{"formula": "ruthenium iridium oxide Ru₃IrO₈", "sg": "Cmmm, no. 65", "xc": "DFT-r2SCAN", "heat of formation [eV per atom]": -1.16}
{"formula": "A-type Gd₂O₃", "xc": "WC", "net magnetization [μB/atom]": 2.80}
{"formula": "L12 AuAg3", "sg": "Pm-3m", "xc": "DFT-PBE", "average volume per atom [Å3/atom]": 17.9}
{"formula": "ordered AlAs₀.₅Sb₀.₅", "sg": "Pmn2₁, no. 31", "case": "uniaxial strain ε = -3% along [010]", "xc": "DFT-HSE06", "calculated band gap Eg [eV]": 1.54}
{"formula": "ordered In₀.₅Ga₀.₅N", "sg": "R3m, no. 160", "xc": "DFT-PBE", "average volume per atom [Å3/atom]": 13.9}
{"formula": "PbHf₂SiO₈", "sg": "Pm, no. 6", "xc": "DFT-r2SCAN", "electron effective mass m* [m₀]": 0.48}
{"formula": "LiBiSeTe", "sg": "Pmn21", "case": "+2% uniaxial strain along [001]", "xc": "DFT (LDA)", "calculated band gap Eg [eV]": 0.90}
{"formula": "GeZnO₂", "sg": "P3m1, no. 156", "case": "lattice fixed to that of CdZnO₂", "xc": "DFT-r2SCAN", "remark": "doubtful: this method may have relaxed the cell to another structure than the given one", "calculated lowest direct band-gap energy E_dir [eV]": 1.567}
{"formula": "Sb₆Al₂N₇P", "sg": "Cm, no. 8", "xc": "PET-OMat-S (machine-learned potential)", "minimum optical phonon frequency ω_min at the Γ point (imaginary modes negative) [1/cm]": 25.65}
{"formula": "SbAsTa₂O₈", "sg": "P1, no. 1", "xc": "WC", "remark": "doubtful: it includes the strain energy of another functional's geometry", "heat of formation [eV per atom]": -2.16}
{"formula": "intermetallic NiAg", "sg": "R-3m, no. 166", "xc": "DFT-PBE", "remark": "doubtful", "DOS within ~0.2 eV of EF [states/eV per atom]": 1.044, "spin polarization near the Fermi level [%]": -44.34}
{"formula": "scandium telluride ScTe", "sg": "P6₃/mmc, no. 194", "case": "uniaxial strain ε = +2% along [0001]", "xc": "AM05", "average volume per atom [Å3/atom]": 24.8, "expt.": "unstrained ScTe (P63/mmc): volume = 24.71 Å³/atom (293 K, diffraction)"}
{"formula": "SnPtS₂Se₂", "sg": "Pm, no. 6", "xc": "MACE-MPA-0+D3(BJ) (machine-learned potential)", "remark": "without LO-TO splitting", "highest phonon wavenumber at q = 0 (without LO–TO splitting) [1/cm]": 306}
{"formula": "monoclinic InSe", "case": "+1.2% (001) biaxial strain", "xc": "PBE+D3(BJ)", "minimum optical phonon frequency ω_min at the Γ point (imaginary modes negative) [1/cm]": 46.56}
{"formula": "lead zinc selenide Pb₃ZnSe₄", "sg": "R-3m, no. 166", "xc": "DFT-PBEsol", "average volume per atom [Å3/atom]": 25.7}
{"formula": "calcium bismuth niobium oxide Ca₂BiNbO₆", "sg": "Amm2, no. 38", "xc": "r2SCAN+rVV10", "electron effective mass m* [m₀]": 0.79}